Calculations on BaWF6 (Fm-3m, no. 225) (-1% strain applied along the [001] axis) with GGA-PBEsol yield a computed electronic band gap of 0.0 eV. With HISS, we obtain for BaScLiSSe2 (Cmcm, no. 63) ((100)-plane biaxial strain: +2%, cell clamped out of plane) a computed electronic band gap of 2.6 eV. Calculations on EuC2 (I4/mmm) (+2% biaxial strain in the (001) plane) with GGA-PBEsol yield a computed electronic band gap of 0.0 eV. Calculations on ScAgZnAl (F-43m, no. 216) (+2% biaxial strain parallel to (001)) with OFR2 yield a computed electronic band gap of 0.0 eV. In the lab, unstrained CuInTe2 (I-42d) shows a band gap of 0.95 eV. With revM06, we obtain for chalcopyrite CuInTe2 ((110)-plane biaxial strain: -1.5%, cell clamped out of plane) a computed electronic band gap of 2.6 eV. Calculations on SrInAlSe4 (P4/nbm, no. 125) with GGA-PBEsol yield a computed electronic band gap of 1.4 eV. Calculations on Be2ZnCdS4 (Pm) with vdW-DF-cx yield a computed electronic band gap of 2.3 eV. Calculations on ScTaB4 (P6/mmm, no. 191) with r2SCAN+SOC yield a computed electronic band gap of 0.0 eV. Calculations on Nb3MoS8 (R3m, no. 160) with HSE06+D3(BJ) yield a computed electronic band gap of 0.0 eV. With GGA-PBEsol, we obtain for PrNiSi (P4/nmm, no. 129) a computed electronic band gap of 0.0 eV. Calculations on NiAu2Cu (Pmmm, no. 47) with r2SCAN+rVV10 yield a computed electronic band gap of 0.0 eV. Calculations on Ti3CoIr2Al6 (Cmmm, no. 65) with HISS yield a computed electronic band gap of 0.0 eV. Calculations on NaAcTe2 (P63/mmc, no. 194) with PBEsol+SOC yield a computed electronic band gap of 1.3 eV. With PBE0-1/3, we obtain for Rb3KO2 (P-4m2, no. 115) a computed electronic band gap of 4.1 eV. With r2SCAN+D3(BJ)-ATM, we obtain for In2GaAl2N5 (R3m) a computed electronic band gap of 1.1 eV. With LDA, we obtain for MgSe2 (Pnnm, no. 58) (using the MgTe2 cell parameters) a computed electronic band gap of 0.3 eV. With HSE06, we obtain for Na7TaO6 (R3) a computed electronic band gap of 4.4 eV. With DD-RSH-CAM, we obtain for Pb2Cd2SSe3 (Pm) (+1.2% shear strain between [001] and [010]) a computed electronic band gap of 1.0 eV. With HSE06, we obtain for CaY3 (P-6m2, no. 187) a computed electronic band gap of 0.0 eV. With r2SCAN+SOC, we obtain for TaV3CN (Imm2, no. 44) a computed electronic band gap of 0.0 eV. With HSE06, we obtain for MgCd3Zn3Se7 (R3m, no. 160) a computed electronic band gap of 1.9 eV. With r²SCAN, we obtain for WCu5 (R32) a computed electronic band gap of 0.0 eV. In experiments on CuInSe2 (phase not stated), the band gap is 1.04 eV (direct, p-type). With r2SCAN0, we obtain for CuInSe2 (P3m1, no. 156) a computed electronic band gap of 0.4 eV. Calculations on 3R-LaCuO2 (ε = +3% along [11-20], all other strain components zero) with MS1 yield a computed electronic band gap of 2.8 eV. Calculations on HfZrSnSe6 (R3) with HSE06 yield a computed electronic band gap of 0.7 eV. Calculations on In5P2As2Sb (Cm, no. 8) (+0.8% strain applied along the [100] axis) with r2SCAN+D3(BJ)-ATM yield a computed electronic band gap of 0.2 eV. With HSE06, we obtain for Ba2Cu2CoO2S2 (I4/mmm) (at 6 GPa) a computed electronic band gap of 0.0 eV. With WC+SOC, we obtain for Ti2NbZn (Fm-3m, no. 225) a computed electronic band gap of 0.0 eV. With GW (G₀W₀@r2SCAN), we obtain for Ga2AlPAs2 (Imm2, no. 44) a computed electronic band gap of 2.0 eV. With evGW@r2SCAN, we obtain for tetragonal scheelite BiVO4 (I41/a, no. 88) (-2% biaxial strain parallel to (001)) a computed electronic band gap of 4.1 eV. Calculations on NaAuBaSe2 (P2/c, no. 13) with HSE06 yield a computed electronic band gap of 2.9 eV. Calculations on VCrNi8 (P4/m) with HSE06 yield a computed electronic band gap of 0.0 eV.